Computed values

crystal  space group  case  functional  result  lab value
LiZnN  F-43m  -  r2SCAN+D3(BJ)  calculated band gap 1.13 eV  band gap 1.91 eV (at an unstated temperature)
rock-salt CaSe  Fm-3m  -3% biaxial strain in the (001) plane  PET-MAD-S 1.6 (machine-learned potential)  average lattice thermal conductivity at room temperature 18.54 W m⁻¹ K⁻¹; 300 K lattice thermal conductivity (LTC) transverse to the c axis 21.31 W m⁻¹ K⁻¹; c-axis phonon thermal conductivity κ$_{ph}$ at room temperature 13.02 W m⁻¹ K⁻¹; directionally averaged lattice thermal conductivity at room temperature without isotope scattering 19.93 W m⁻¹ K⁻¹  -